Relaxed structures from a DFT study of interstitial Au in BeO (P63mc)

They can include metastable forms and reference structures, such as a clean host or a free molecule. Learned potentials proposed many of the starting structures, and made any amorphous part.

A periodic cell (AuBe52O52, charge +3, net moment 2 μB), relaxed in DD-RSH-CAM:
105
Lattice="6.7271 6.991 0 -2.6908 9.3213 0 4.0363 2.3303 8.741" pbc="T T T"
O 4.905 6.434 1.521
O -0.947 8.708 1.549
O 1.318 3.892 1.644
O 4.021 3.935 1.641
O -0.058 6.241 1.648
O 2.546 6.235 1.645
O 6.73 8.496 1.64
O 1.444 8.587 1.619
O 3.995 8.637 1.64
O 5.398 10.823 1.621
O 2.668 10.898 1.643
O 0.037 10.954 1.641
O 4.031 12.936 1.565
Au 3.971 14.966 1.867
Be 0.207 7.798 2.05
Be 5.426 12.293 2.054
Be 2.682 3.154 2.171
Be 1.299 5.426 2.176
Be 3.849 5.468 2.18
Be 2.708 7.792 2.168
Be 5.274 7.89 2.177
Be 1.356 10.129 2.166
Be 4.002 10.132 2.172
Be 6.736 10.075 2.167
Be -1.255 10.217 2.179
Be 2.593 12.391 2.19
Be 5.405 13.993 3.457
O 2.683 3.13 3.827
O 1.353 5.429 3.837
O 4.028 5.462 3.826
O -0.052 7.74 3.82
O 2.676 7.783 3.833
O 5.368 7.776 3.816
O 8.077 7.813 3.829
O 1.329 10.101 3.836
O 4.025 10.134 3.832
O 6.709 10.115 3.817
O 2.653 12.435 3.837
O 5.372 12.521 3.804
O 4.137 14.727 3.97
Be 1.346 3.873 4.371
Be 3.995 3.91 4.376
Be 2.692 6.23 4.377
Be 5.269 6.288 4.425
Be 1.401 8.59 4.385
Be 4.017 8.569 4.364
Be 6.703 8.58 4.364
Be 5.375 10.815 4.382
Be 0.01 10.928 4.371
Be 2.667 10.872 4.372
Be 3.883 13.104 4.512
Be 6.883 13.118 4.504
Be 5.41 15.741 4.518
O 4.025 3.907 6.007
O 2.681 6.23 6.009
O 5.366 6.236 6.013
O 1.329 8.572 6.018
O 4.025 8.562 5.992
O 6.707 8.567 5.994
O 9.41 8.567 6.026
O 2.667 10.887 6.028
O 5.375 10.902 5.989
O 8.06 10.895 6.003
O 6.728 13.218 6.039
O 4.014 13.206 6.051
O 5.379 15.576 6.05
Be 2.676 3.15 6.532
Be 2.698 7.773 6.527
Be 5.368 7.794 6.546
Be 1.324 10.129 6.477
Be 4.041 10.105 6.519
Be 6.727 10.116 6.54
Be 4.022 5.449 6.555
Be 8.035 7.815 6.56
Be 2.652 12.449 6.568
Be 5.372 12.431 6.575
Be 8.084 12.431 6.573
Be 4.011 14.787 6.576
Be 6.714 14.778 6.568
O 4.03 5.441 8.193
O 6.712 5.465 8.196
O 2.688 7.77 8.168
O 5.347 7.779 8.186
O 8.002 7.786 8.163
O 4.072 10.103 8.153
O 6.73 10.115 8.182
O 9.394 10.153 8.165
O 5.375 12.448 8.196
O 2.692 12.464 8.184
O 8.058 12.458 8.195
O 6.699 14.776 8.182
O 8.059 17.124 8.356
Be 9.217 8.659 8.645
Be 2.825 10.953 8.627
Be 8.058 15.462 8.628
Be 4.026 3.897 8.713
Be 5.361 6.228 8.726
Be 4.024 8.554 8.668
Be 6.659 8.567 8.724
Be 5.425 10.902 8.695
Be 8.047 10.924 8.721
Be 6.71 13.22 8.725
Be 9.419 13.185 8.695
Be 4.044 13.252 8.725
Be 5.35 15.567 8.72

A periodic cell (AuBe52O52, charge -3), relaxed in DD-RSH-CAM with forces of up to 0.11 eV/Å left:
105
Lattice="6.7271 6.991 0 -2.6908 9.3213 0 4.0363 2.3303 8.741" pbc="T T T"
Be 0.037 6.229 0.029
Be -1.299 8.541 0.047
Be 1.379 8.55 0.044
Be 4.049 8.579 0.001
Be 2.721 10.867 0.038
Be 0.017 10.876 0.08
Be 4.063 13.223 0.065
O 1.207 3.759 1.3
O 2.715 6.285 1.373
O 5.525 6.256 1.486
O 1.371 13.16 1.505
O 6.743 8.529 1.642
Be 4.122 5.49 1.748
O 0.063 6.198 1.677
O -1.294 8.521 1.677
O 1.383 8.528 1.679
O 4.066 8.536 1.678
O 0.02 10.838 1.678
O 2.7 10.871 1.691
O 5.38 10.883 1.658
O 4.066 13.212 1.696
Be 1.474 5.299 1.829
Be 6.748 10.104 2.1
Be 2.755 7.701 2.216
Be 5.411 7.747 2.2
Be 0.056 7.752 2.223
Be -1.302 10.113 2.19
Be 1.352 10.102 2.214
Be 4.062 10.092 2.19
Be 2.676 12.449 2.227
Be 5.427 12.423 2.212
Be 4.054 14.763 2.216
Be 2.681 3.362 2.34
O 2.134 4.665 2.982
Au 3.969 5.462 3.823
O 6.81 10.186 3.793
O 0.007 7.82 3.876
O 8.111 7.767 3.854
O 2.623 7.929 3.9
O 5.542 7.89 3.864
O 1.387 10.064 3.874
O 4.12 10.062 3.851
O 2.809 12.247 3.876
O 5.385 12.46 3.867
O 4.184 14.789 3.871
O 2.842 2.855 3.968
Be 1.487 4.11 4.248
Be 4.094 8.508 4.378
Be 1.328 8.598 4.413
Be 6.837 8.668 4.358
Be 0.048 10.776 4.428
Be 2.779 10.769 4.389
Be 5.452 10.901 4.358
Be 4.003 13.206 4.389
Be 5.44 15.576 4.39
Be 4.135 3.511 4.548
Be 5.636 6.362 4.482
Be 6.573 13.327 4.548
O 1.173 5.691 4.614
Be 2.457 6.534 4.705
O 4.078 8.571 6.049
O 6.786 8.607 6.026
O 5.414 10.909 6.029
O 4.007 13.194 6.047
O 5.414 15.576 6.042
O 5.531 6.296 6.107
O 1.351 8.565 6.078
O 2.749 10.824 6.058
O 8.129 10.855 6.088
O 6.762 17.808 6.084
O 4.084 3.699 6.155
Be 8 12.485 6.245
O 6.522 13.327 6.217
Be 4.022 5.435 6.306
O 2.647 6.379 6.287
Be 5.43 7.816 6.549
Be 6.789 10.162 6.542
Be 2.693 3.088 6.586
Be 8.101 7.78 6.554
Be 1.387 10.091 6.586
Be 4.098 10.1 6.572
Be 2.725 12.381 6.632
Be 5.328 12.449 6.646
Be 4.087 14.75 6.563
Be 6.725 14.81 6.645
Be 2.715 7.854 6.684
O 4.002 5.383 8.093
O 5.387 7.798 8.147
O 6.772 5.391 8.153
O 8.108 7.768 8.172
O 4.08 10.104 8.233
O 9.42 10.101 8.214
O 6.741 10.154 8.162
O 8.139 17.088 8.207
O 2.723 7.83 8.297
O 2.728 12.403 8.261
O 5.373 12.417 8.277
O 8.056 12.435 8.307
O 6.778 14.785 8.251
Be 5.339 6.134 8.538
Be 6.741 8.602 8.587
Be 4.044 3.893 8.716
Be 9.5 8.576 8.662
Be 9.418 13.18 8.683
Be 5.391 15.489 8.691

A periodic cell (AuBe52O52, charge +3), relaxed in HSE06 with forces of up to 0.75 eV/Å left:
105
Lattice="6.7271 6.991 0 -2.6908 9.3213 0 4.0363 2.3303 8.741" pbc="T T T"
Be -0.05 1.6 0.02
Be 5.37 6.254 0.013
Be 3.999 8.537 0.003
Be 2.695 10.935 0.003
Be 1.389 13.23 0.007
Be 3.99 13.289 0.039
Be 1.534 3.803 0.105
Be 5.244 10.791 0.151
Au 0.003 6.806 0.499
O 1.171 8.28 1.512
O 2.66 6.149 1.648
O 6.675 8.588 1.647
O -0.01 10.876 1.644
O 1.383 3.821 1.678
O 4.047 3.883 1.656
O 5.362 6.23 1.658
O 3.943 8.515 1.654
O -1.409 8.641 1.664
O 5.298 10.815 1.711
O 2.667 10.881 1.659
O 4.057 13.222 1.671
O -0.013 5.859 2.114
Be 1.286 0.87 2.203
Be 2.715 3.104 2.221
Be 4.041 5.428 2.189
Be 2.656 7.671 2.183
Be 5.337 7.778 2.187
Be 3.967 10.045 2.231
Be 6.706 10.109 2.224
Be 1.325 10.325 2.24
Be 2.694 12.465 2.2
Be 3.999 14.787 2.217
Be 1.429 5.302 2.345
Be -0.128 8.123 2.424
Be 5.265 12.319 2.352
O 2.692 3.104 3.847
O 4.027 5.45 3.84
O 2.65 7.772 3.835
O 5.366 7.786 3.837
O 8.057 7.793 3.833
O 1.322 10.104 3.799
O 6.726 10.125 3.841
O 2.675 12.449 3.826
O 4.027 14.779 3.848
O 1.392 5.416 3.949
O -0.036 7.827 3.912
O 4.006 10.087 3.864
O 5.314 12.417 3.943
Be 5.372 6.222 4.336
Be 4.023 8.543 4.335
Be 6.727 8.58 4.344
Be 1.352 3.875 4.423
Be 4.023 3.888 4.356
Be 2.698 6.22 4.382
Be 1.329 8.579 4.382
Be -0.026 10.894 4.389
Be 2.671 10.909 4.352
Be 5.377 10.873 4.389
Be 4.002 13.227 4.407
Be 6.715 13.202 4.379
Be 5.327 15.578 4.435
O 4.013 3.901 6.009
O 5.371 6.221 5.997
O 1.328 8.605 6.018
O 6.769 8.582 5.983
O 9.414 8.572 6.025
O 2.649 10.926 5.964
O 5.408 10.903 5.998
O 4.019 13.236 6.04
O 6.736 13.248 6.03
O 2.705 6.273 6.062
O 4.047 8.551 6.055
O 8.077 10.898 6.053
O 5.365 15.568 6.052
Be 4.034 5.405 6.421
Be 2.631 7.849 6.37
Be 5.502 7.79 6.396
Be 4.022 10.193 6.405
Be 6.737 10.121 6.529
Be 1.333 10.16 6.545
Be 2.674 12.477 6.532
Be 5.389 12.477 6.518
Be 2.675 3.126 6.565
Be 8.094 7.795 6.563
Be 8.052 12.448 6.561
Be 4.047 14.769 6.566
Be 6.715 14.791 6.558
Be 4.085 7.114 7.824
O 3.991 10.525 7.96
O 5.508 7.61 8.085
O 6.795 5.427 8.215
O 4.02 5.592 8.207
O 2.747 7.788 8.25
O 8.097 7.792 8.212
O 6.698 10.092 8.184
O 9.404 10.145 8.221
O 8.049 12.442 8.226
O 5.423 12.525 8.194
O 2.63 12.577 8.197
O 6.776 14.805 8.215
O 8.084 17.146 8.209
Be 5.44 11.019 8.573
Be 6.764 8.53 8.728
Be 2.589 11.079 8.689
Be 4.052 13.229 8.727

A periodic cell (AuBe52O52, charge +1), relaxed in HSE06:
105
Lattice="6.7271 6.991 0 -2.6908 9.3213 0 4.0363 2.3303 8.741" pbc="T T T"
Be 0.007 1.556 0.025
Be 0.004 6.214 0.015
Be 2.655 6.222 0.02
Be 1.379 8.53 0.016
Be 4.029 8.572 0.014
Be 2.678 10.834 0.022
Be 5.395 10.841 0.029
Be 3.547 14.473 1.134
O 5.185 6.245 1.484
O -1.003 8.731 1.521
O 3.957 13.014 1.487
O 4.049 3.903 1.637
O 1.347 3.889 1.661
O -0.026 6.233 1.667
O 2.643 6.22 1.663
O 1.448 8.542 1.665
O 4.074 8.55 1.666
O 6.756 8.528 1.674
O 2.696 10.833 1.664
O 5.394 10.868 1.673
O 0.071 10.957 1.653
Be 2.708 3.151 2.193
Be 1.317 5.434 2.196
Be 3.947 5.442 2.195
Be 0.158 7.776 2.179
Be 2.745 7.767 2.208
Be 5.395 7.765 2.198
Be 1.374 10.094 2.199
Be 4.053 10.089 2.211
Be 6.737 10.1 2.201
Be -1.238 10.223 2.169
Be 2.645 12.348 2.2
Be 5.367 12.414 2.199
Au 4.519 15.035 2.899
O 2.714 3.151 3.849
O 1.312 5.437 3.841
O 3.959 5.454 3.83
O 6.734 10.095 3.845
O 2.659 12.351 3.841
O 5.404 7.74 3.858
O 0.145 7.788 3.896
O 2.743 7.768 3.861
O 8.183 7.881 3.89
O 1.367 10.089 3.867
O 4.052 10.09 3.861
O 5.351 12.433 3.858
Be 1.344 3.893 4.375
Be 4.055 3.912 4.381
Be 2.647 6.208 4.38
Be 4.074 8.546 4.388
Be 1.458 8.551 4.411
Be 6.742 8.554 4.394
Be 2.696 10.839 4.395
Be 5.397 10.864 4.386
Be 0.082 10.968 4.403
Be 6.719 13.194 4.399
Be 5.198 6.233 4.544
Be 3.959 13.035 4.542
O 3.651 14.536 4.487
Be 5.782 15.764 4.543
O 4.054 3.903 6.031
O 2.66 6.205 6.029
O 6.726 8.541 6.031
O 4.039 8.556 6.028
O 5.402 10.848 6.032
O 8.073 10.876 6.021
O 6.712 13.185 6.035
O 5.435 15.564 6.043
O 1.363 8.546 6.076
O 9.445 8.562 6.071
O 2.674 10.847 6.069
O 5.265 6.287 6.169
O 4.045 13.066 6.163
Be 3.991 14.734 6.426
Be 2.701 3.154 6.538
Be 2.726 7.744 6.544
Be 3.995 5.443 6.621
Be 5.364 7.801 6.615
Be 8.052 7.786 6.562
Be 1.347 10.088 6.559
Be 4.054 10.089 6.557
Be 6.74 10.09 6.562
Be 2.672 12.407 6.606
Be 5.396 12.375 6.613
Be 8.061 12.424 6.565
Be 6.726 14.716 6.564
O 6.719 5.438 8.179
O 2.735 7.72 8.181
O 5.372 7.786 8.249
O 8.02 7.762 8.171
O 4.063 10.083 8.192
O 6.748 10.095 8.216
O 9.409 10.156 8.176
O 2.675 12.438 8.221
O 5.392 12.397 8.248
O 8.069 12.434 8.223
O 6.691 14.708 8.173
O 4.026 5.419 8.255
O 8.039 17.059 8.361
Be 9.233 8.673 8.607
Be 8.088 15.302 8.609
Be 5.385 6.211 8.737
Be 2.796 10.924 8.704
Be 4.054 13.23 8.724
Be 5.341 15.516 8.706

A periodic cell (AuBe52O52, charge +3), relaxed in DD-RSH-CAM with forces of up to 0.10 eV/Å left:
105
Lattice="6.7271 6.991 0 -2.6908 9.3213 0 4.0363 2.3303 8.741" pbc="T T T"
Be -0.049 1.591 0.023
Be 5.37 6.253 0.013
Be 3.994 8.533 0.002
Be 2.693 10.93 0.002
Be 1.393 13.227 0.006
Be 3.986 13.29 0.042
Be 1.552 3.8 0.105
Be 5.238 10.774 0.159
Au -0.012 6.803 0.524
O 1.142 8.224 1.491
O 2.663 6.143 1.647
O 6.674 8.59 1.648
O 1.387 3.814 1.676
O 4.05 3.883 1.657
O 5.36 6.23 1.658
O 3.937 8.513 1.653
O -1.409 8.654 1.669
O 5.289 10.805 1.712
O -0.006 10.88 1.653
O 2.668 10.894 1.663
O 4.06 13.23 1.671
O -0.014 5.822 2.087
Be 1.279 0.873 2.205
Be 2.711 3.112 2.222
Be 4.04 5.427 2.187
Be 2.658 7.657 2.179
Be 5.336 7.775 2.187
Be 3.962 10.044 2.232
Be 6.701 10.104 2.227
Be 2.702 12.481 2.202
Be 4.002 14.797 2.219
Be 1.422 5.295 2.34
Be 1.333 10.392 2.266
Be -0.127 8.169 2.425
Be 5.271 12.314 2.351
O 2.692 3.106 3.848
O 4.029 5.449 3.837
O 2.648 7.77 3.83
O 5.364 7.787 3.833
O 8.055 7.801 3.835
O 1.321 10.115 3.804
O 6.723 10.125 3.843
O 2.676 12.452 3.829
O 4.027 14.781 3.848
O 1.392 5.413 3.942
O -0.035 7.835 3.9
O 4.003 10.089 3.861
O 5.313 12.416 3.938
Be 5.373 6.223 4.334
Be 4.025 8.549 4.329
Be 6.724 8.581 4.347
Be 1.351 3.877 4.423
Be 4.023 3.89 4.356
Be 2.696 6.215 4.373
Be 1.331 8.582 4.375
Be -0.032 10.901 4.396
Be 2.678 10.914 4.36
Be 5.374 10.877 4.393
Be 4.005 13.228 4.406
Be 6.715 13.199 4.37
Be 5.326 15.581 4.432
O 4.013 3.907 6.011
O 5.371 6.219 5.99
O 1.337 8.602 6.011
O 4.046 8.552 6.042
O 6.761 8.578 5.986
O 9.413 8.573 6.029
O 2.65 10.927 5.969
O 5.404 10.903 6.001
O 4.02 13.236 6.039
O 6.738 13.248 6.025
O 5.37 15.566 6.049
O 2.707 6.274 6.051
O 8.075 10.898 6.053
Be 2.645 7.846 6.341
Be 4.035 5.413 6.413
Be 5.494 7.782 6.401
Be 4.021 10.192 6.415
Be 6.735 10.118 6.527
Be 1.334 10.159 6.543
Be 2.673 12.481 6.53
Be 5.39 12.48 6.512
Be 2.674 3.129 6.566
Be 8.091 7.794 6.56
Be 8.055 12.451 6.556
Be 4.049 14.769 6.559
Be 6.721 14.789 6.554
Be 4.088 7.108 7.891
O 3.988 10.509 7.971
O 5.508 7.597 8.087
O 6.802 5.419 8.215
O 4.014 5.597 8.217
O 8.1 7.79 8.211
O 6.695 10.088 8.181
O 9.403 10.145 8.225
O 8.046 12.44 8.226
O 5.423 12.515 8.196
O 2.631 12.577 8.2
O 6.778 14.802 8.215
O 8.085 17.147 8.212
O 2.775 7.803 8.277
Be 5.432 11.01 8.557
Be 6.769 8.52 8.723
Be 2.589 11.084 8.678
Be 4.058 13.229 8.729

A periodic cell (AuBe52O52, charge -5), relaxed in r2SCAN with forces of up to 0.15 eV/Å left:
105
Lattice="6.7271 6.991 0 -2.6908 9.3213 0 4.0363 2.3303 8.741" pbc="T T T"
Be -0.138 1.557 0.013
Be 2.767 6.016 0.03
Be 0.013 6.112 0.028
Be 3.983 8.484 0.045
Be -1.304 8.585 0.029
Be 5.431 10.861 0.036
Be 1.259 3.882 0.078
Be 1.387 8.197 0.13
Be -0.292 10.959 0.185
O 2.951 12.435 0.248
Be 4.191 13.254 0.154
Be 2.972 10.873 0.274
Be 1.329 10.082 1.518
O 1.301 3.883 1.726
O 2.739 6.141 1.693
O 0.056 6.161 1.703
O 5.389 6.185 1.651
O 1.38 8.388 1.737
O 4.029 8.471 1.707
O 6.658 8.539 1.681
O -1.31 8.597 1.675
O 5.387 10.855 1.719
O 3.983 3.875 1.784
O -0.103 10.936 1.809
O 4.253 13.319 1.824
O 2.758 10.78 1.889
Be 2.719 12.425 1.959
Be 1.404 5.395 2.209
Be 4.062 5.371 2.248
Be 5.366 7.728 2.228
Be 0.014 7.756 2.183
Be -1.373 10.146 2.221
Be 6.733 10.075 2.21
Be 5.444 12.403 2.237
Be 4.076 14.817 2.197
Be 2.694 3.121 2.283
Be 2.708 7.7 2.268
Be 4.027 10.011 2.277
O 1.428 5.397 3.804
O 0.002 7.784 3.768
O 8.052 7.841 3.798
O 6.777 10.061 3.806
O 2.683 12.42 3.825
O 5.419 12.367 3.833
O 4.03 14.834 3.774
O 2.694 3.118 3.924
O 4.081 5.446 3.883
O 2.694 7.739 3.887
O 5.39 7.759 3.87
O 4.027 10.012 3.852
O 1.338 10.088 4.031
Be 5.386 10.737 4.238
Be 3.97 13.246 4.222
Be 6.823 13.2 4.199
Be 5.372 15.615 4.226
Be 1.367 3.884 4.439
Be 6.732 8.543 4.42
Be 1.361 8.577 4.396
Be 0.038 10.875 4.404
Be 2.671 10.878 4.385
Be 4.077 3.87 4.454
Be 2.726 6.194 4.482
Be 5.408 6.212 4.452
Be 4.033 8.516 4.49
O 5.407 10.643 5.737
O 6.849 13.223 5.695
O 5.397 15.76 5.715
O 4.015 13.313 5.751
O 3.972 3.935 6.045
O 2.781 6.245 6.04
Be 5.423 12.319 5.959
O 5.445 6.203 6.065
O 1.332 8.521 6.087
O 4.049 8.454 6.062
O 6.732 8.542 6.051
O 9.436 8.587 6.08
O 2.733 10.891 6.074
O 8.029 10.852 6.062
Be 6.613 14.723 6.228
Be 8.095 7.782 6.519
Be 2.702 3.154 6.578
Be 4.042 5.433 6.567
Be 2.714 7.723 6.579
Be 5.376 7.737 6.574
Be 1.391 10.107 6.568
Be 6.677 10.132 6.608
Be 4.266 14.701 6.581
Be 4.178 10.534 6.77
Be 3.191 12.347 6.791
Be 7.476 12.251 6.843
O 5.645 14.406 7.314
Au 5.376 12.339 8.014
O 8.125 7.621 8.184
O 9.345 10.048 8.244
O 8.116 17.075 8.249
O 4.008 5.434 8.259
O 2.727 7.724 8.272
O 5.383 7.718 8.254
O 6.787 9.84 8.291
O 4 9.914 8.323
O 2.46 12.445 8.314
O 8.251 12.38 8.34
O 6.488 5.448 8.402
Be 5.455 15.248 8.589
Be 9.416 8.47 8.726

A periodic cell (AuBe52O52, net moment 1 μB), relaxed in DD-RSH-CAM with forces of up to 0.16 eV/Å left:
105
Lattice="6.7271 6.991 0 -2.6908 9.3213 0 4.0363 2.3303 8.741" pbc="T T T"
Be 3.93 11.568 1.3
O 1.337 3.865 1.631
O 0.013 6.193 1.636
O 2.682 6.204 1.629
O 5.39 6.163 1.627
O -1.345 8.519 1.63
O 1.345 8.539 1.635
O 6.71 8.531 1.624
O 0.002 10.855 1.632
O 4.021 3.883 1.656
O 4.047 8.499 1.652
O 5.312 10.885 1.658
O 4.037 13.104 1.656
Be 2.68 3.083 2.16
Be 1.363 5.418 2.165
Be 4.021 5.435 2.165
Be 2.681 7.743 2.156
Be 5.391 7.716 2.162
Be 0.012 7.765 2.163
Be -1.345 10.083 2.155
Be 1.339 10.083 2.223
Be 6.752 10.055 2.162
O 2.808 10.924 2.233
Be 4.041 14.762 2.161
Be 5.498 12.471 2.273
Be 4.047 9.895 2.398
Be 2.541 12.511 2.401
O 2.694 3.083 3.807
O 1.346 5.412 3.802
O 4.03 5.429 3.808
O -0.002 7.746 3.801
O 5.393 7.721 3.809
O 2.697 7.753 3.798
O 8.065 7.755 3.793
O 6.729 10.065 3.782
O 5.384 12.405 3.844
O 4.038 14.74 3.782
O 1.305 10.066 3.864
O 4.103 9.997 3.95
O 2.656 12.505 3.955
Be 1.345 3.843 4.321
Be 2.695 6.206 4.32
Be 5.383 6.187 4.345
Be 1.351 8.525 4.34
Be 6.726 8.509 4.343
Be 2.688 10.856 4.349
Be 5.373 15.529 4.318
Be 3.99 3.902 4.414
Be 4.057 8.466 4.406
Be 5.413 10.822 4.383
Be -0.016 10.851 4.365
Be 4.028 13.226 4.386
Be 6.743 13.194 4.367
O 2.722 6.207 5.933
O 1.385 8.538 5.948
O 8.059 10.801 5.928
O 5.344 15.541 5.925
O 4 3.876 6.03
O 5.386 6.191 5.984
O 4.045 8.492 6.016
O 6.716 8.518 5.982
O 9.41 8.517 6.002
O 5.392 10.818 5.972
O 2.701 10.866 6.004
O 4.013 13.22 5.976
O 6.73 13.186 5.972
Be 8.135 12.352 6.443
Be 6.716 14.82 6.447
Be 2.671 3.073 6.548
Be 4.05 5.422 6.525
Be 2.695 7.734 6.487
Be 5.388 7.736 6.538
Be 8.058 7.753 6.532
Be 1.355 10.094 6.512
Be 4.034 10.057 6.537
Be 6.725 10.067 6.519
Be 2.674 12.42 6.541
Be 5.307 12.364 6.473
Be 4.042 14.752 6.518
O 8.477 12.14 7.947
O 4.959 12.166 7.992
O 6.7 15.216 7.953
O 2.688 7.721 8.146
O 4.128 5.428 8.184
O 6.743 5.429 8.169
O 5.382 7.741 8.189
O 8.01 7.819 8.188
O 3.994 9.986 8.189
O 9.432 9.992 8.195
O 6.708 10.085 8.17
O 2.61 12.423 8.19
O 8.126 17.123 8.175
Be 9.485 13.125 8.55
Be 8.068 15.588 8.538
Au 6.638 13.128 8.648
Be 4.007 3.85 8.701
Be 5.421 6.196 8.71
Be 4.025 8.488 8.698
Be 9.418 8.499 8.7
Be 6.705 8.554 8.709
Be 5.318 10.81 8.687
Be 8.11 10.811 8.677
Be 2.701 10.871 8.704
Be 3.969 13.168 8.687
Be 5.374 15.583 8.678

A periodic cell (AuBe52O52, charge +4, net moment 1 μB), relaxed in r2SCAN with forces of up to 0.41 eV/Å left:
105
Lattice="6.7271 6.991 0 -2.6908 9.3213 0 4.0363 2.3303 8.741" pbc="T T T"
Be -0.002 1.555 0.037
Be 5.38 6.222 0.031
Be -1.396 8.581 0.023
Be -0.023 10.89 0.02
Be 2.701 10.887 0.022
Be 5.385 10.87 0.028
Be 1.343 13.192 0.025
Be 4.026 13.222 0.012
Be 1.338 3.831 0.078
Be 4.084 8.566 0.07
Au 1.344 6.981 0.672
O 1.348 3.89 1.714
O 4.043 3.883 1.658
O 5.387 6.214 1.689
O -1.314 8.534 1.672
O 4.035 8.523 1.734
O 6.723 8.54 1.717
O 0.011 10.869 1.657
O 2.693 10.863 1.663
O 5.385 10.881 1.684
O 4.058 13.204 1.652
O 0.067 6.233 1.977
O 1.364 8.472 1.951
O 2.712 6.198 2.05
Be 2.716 3.097 2.208
Be 4.101 5.383 2.227
Be 5.398 7.748 2.187
Be -1.324 10.099 2.194
Be 4.032 10.113 2.197
Be 6.725 10.1 2.207
Be 1.351 10.156 2.192
Be 2.697 12.434 2.182
Be 5.335 12.409 2.201
Be 4.047 14.748 2.189
Be 1.385 5.301 2.472
Be -0.112 7.834 2.455
Be 2.808 7.786 2.472
O 1.348 10.1 3.832
O 2.692 12.439 3.826
O 4.046 14.756 3.833
O 2.703 3.099 3.853
O 4.052 5.406 3.883
O 8.089 7.76 3.857
O 4.043 10.115 3.888
O 6.731 10.101 3.908
O 5.384 12.438 3.867
O 1.349 5.394 4.015
O -0.029 7.787 3.992
O 2.711 7.783 4.027
O 5.386 7.775 4.029
Be 6.801 8.554 4.261
Be 2.653 10.92 4.337
Be 5.385 10.915 4.311
Be 1.401 3.857 4.43
Be 4.041 3.862 4.404
Be 5.389 6.098 4.36
Be 1.317 8.583 4.439
Be 3.997 8.598 4.372
Be 0.026 10.882 4.368
Be 4.017 13.214 4.364
Be 6.734 13.209 4.444
Be 5.349 15.53 4.431
Be 2.715 6.17 4.453
Be 5.385 7.71 5.878
O 5.368 6.182 6.019
O 9.451 8.556 6.016
O 2.645 10.922 5.976
O 4.005 13.244 6.014
O 4.027 3.888 6.058
O 2.684 6.172 6.073
O 6.758 8.528 6.103
O 1.305 8.578 6.059
O 4.019 8.552 6.096
O 5.382 10.926 6.089
O 8.099 10.856 6.063
O 6.751 13.228 6.066
O 5.361 15.515 6.051
Be 6.778 10.133 6.312
Be 3.939 10.179 6.322
Be 2.494 7.661 6.502
Be 8.265 7.672 6.498
Be 5.369 12.653 6.495
Be 2.721 3.102 6.603
Be 4.029 5.417 6.608
Be 1.35 10.126 6.586
Be 8.072 12.405 6.609
Be 2.668 12.464 6.573
Be 4.009 14.774 6.599
Be 6.715 14.768 6.605
Be 3.933 8.462 7.748
Be 6.805 8.402 7.752
Be 5.335 11.037 7.79
O 3.951 10.156 7.996
O 2.649 7.744 8.146
O 8.114 7.746 8.149
O 6.715 10.107 8.106
O 6.704 5.459 8.239
O 5.364 7.769 8.181
O 2.68 12.44 8.231
O 5.366 12.5 8.15
O 6.725 14.762 8.235
O 8.07 17.108 8.23
O 4.041 5.444 8.258
O 9.406 10.1 8.257
O 8.067 12.405 8.255

A periodic cell (AuBe52O52, charge +2, net moment 1 μB), relaxed in r2SCAN:
105
Lattice="6.7271 6.991 0 -2.6908 9.3213 0 4.0363 2.3303 8.741" pbc="T T T"
Be -0.033 1.581 0.043
Be 2.732 6.209 0.029
Be 5.394 6.233 0.03
Be 4.012 8.511 0.036
Be 0.027 10.891 0.022
Be 2.695 10.92 0.034
Be 1.388 13.221 0.031
Be 4.016 13.238 0.026
Be 1.526 3.787 0.128
Be 5.207 10.776 0.134
Au 0.004 6.735 0.397
O 1.382 3.857 1.7
O 4.055 3.886 1.675
O 2.672 6.19 1.681
O 5.397 6.217 1.674
O 4.018 8.522 1.684
O -1.33 8.571 1.682
O 1.335 8.55 1.684
O 6.72 8.567 1.67
O 5.35 10.847 1.709
O 0.009 10.879 1.667
O 2.699 10.882 1.681
O 4.074 13.202 1.672
Be 2.732 3.086 2.239
Be 4.056 5.432 2.205
O 0.008 6.032 2.18
Be 2.685 7.749 2.22
Be 5.38 7.768 2.211
Be -1.339 10.138 2.218
Be 1.349 10.129 2.211
Be 4.004 10.063 2.244
Be 6.732 10.098 2.236
Be 2.703 12.437 2.211
Be 4.047 14.761 2.216
Be 1.423 5.351 2.362
Be -0.004 7.887 2.403
Be 5.312 12.355 2.36
O 4.051 5.437 3.85
O 1.344 10.105 3.841
O 2.693 12.443 3.844
O 2.704 3.096 3.867
O 2.685 7.762 3.876
O 5.389 7.772 3.865
O 8.079 7.776 3.853
O 4.031 10.078 3.88
O 6.743 10.108 3.855
O 4.053 14.76 3.858
O 1.405 5.401 3.969
O -0.003 7.807 3.952
O 5.332 12.405 3.96
Be 5.398 6.204 4.349
Be 1.367 3.86 4.439
Be 4.04 3.873 4.368
Be 2.717 6.204 4.396
Be 4.037 8.533 4.371
Be 1.347 8.581 4.402
Be 6.753 8.562 4.362
Be 0.006 10.876 4.398
Be 2.676 10.896 4.36
Be 5.395 10.863 4.405
Be 4.02 13.211 4.425
Be 6.733 13.192 4.422
Be 5.364 15.559 4.433
O 4.029 3.881 6.027
O 2.713 6.214 6.04
O 5.384 6.201 6.01
O 1.326 8.586 6.032
O 6.768 8.564 6.011
O 9.422 8.554 6.048
O 2.659 10.912 5.976
O 5.43 10.887 6.007
O 4.042 8.528 6.093
O 8.083 10.867 6.073
O 4.032 13.217 6.064
O 6.748 13.227 6.063
O 5.371 15.553 6.067
Be 4.045 5.385 6.439
Be 2.596 7.786 6.43
Be 5.491 7.774 6.412
Be 4.037 10.197 6.437
Be 2.688 3.104 6.582
Be 8.099 7.78 6.583
Be 1.349 10.136 6.557
Be 6.737 10.106 6.566
Be 8.064 12.415 6.579
Be 2.686 12.454 6.558
Be 5.4 12.454 6.558
Be 4.055 14.754 6.582
Be 6.718 14.777 6.581
Be 4.04 7.111 7.886
O 4.026 10.593 7.959
O 2.581 7.602 8.123
O 5.504 7.592 8.109
O 6.79 5.421 8.236
O 4.032 5.566 8.224
O 8.098 7.787 8.239
O 6.698 10.082 8.226
O 9.419 10.124 8.239
O 8.029 12.38 8.243
O 5.43 12.521 8.223
O 2.638 12.562 8.223
O 6.753 14.794 8.236
O 8.104 17.121 8.22
Be 2.63 11.048 8.711
Be 5.447 11.022 8.706
